Ga5PAs3Sb in R3m, +0.75% uniaxial strain along [11-20] by PET-OMat-S (machine-learned potential) => volume per atom 24 Å³/atom
Al2BP3 in P3m1, #156, +2% [0001] uniaxial strain by WC => volume per atom 18 Å³/atom
PdNb5 in Cmmm, #65 by PET-OMat-S (machine-learned potential) => volume per atom 18 Å³/atom
AlGa3BP5 in R3m, #160, -0.75% [11-20] uniaxial strain by r2SCANh => volume per atom 18 Å³/atom
zinc-blende AlAs by PET-OMat-S (machine-learned potential) => volume per atom 24 Å³/atom; vs experimental value: volume = 22.67 Å³/atom (diffraction)
Al3CuIr4 in P4/mmm, #123 by optB86b-vdW => volume per atom 13 Å³/atom
matlockite-type BiOCl by BLYP+D3 => volume per atom 20 Å³/atom; vs experimental value: volume = 18.52 Å³/atom (diffraction)
AsFCl2 in Cm, #8, at 6 GPa by HSE06+D3(BJ) => volume per atom 19 Å³/atom
NbVP2 in Pmc2_1, #26 by r2SCAN+SOC => volume per atom 15 Å³/atom
BeCdZn2Se4 in R3m by PBEsol+U => volume per atom 22 Å³/atom
ZnCdSn2P3As in P1 by MACE-MPA-0 (machine-learned potential) => volume per atom 25 Å³/atom
RbCsTe in F-43m, #216 by DFT-PBEsol => volume per atom 54 Å³/atom
Ru3Nb2Ca in P4/mmm, #123 by PET-OMat-S (machine-learned potential) => volume per atom 18 Å³/atom
WZrSi in Ima2, #46 by PET-MAD-S 1.6 (machine-learned potential) => volume per atom 17 Å³/atom
Ga5AgSc3 in P-62m, #189 by PET-OMat-S (machine-learned potential) => volume per atom 18 Å³/atom
ordered Mg0.5Zn0.5O in R-3m, #166 by DFT (r2SCAN) => volume per atom 10 Å³/atom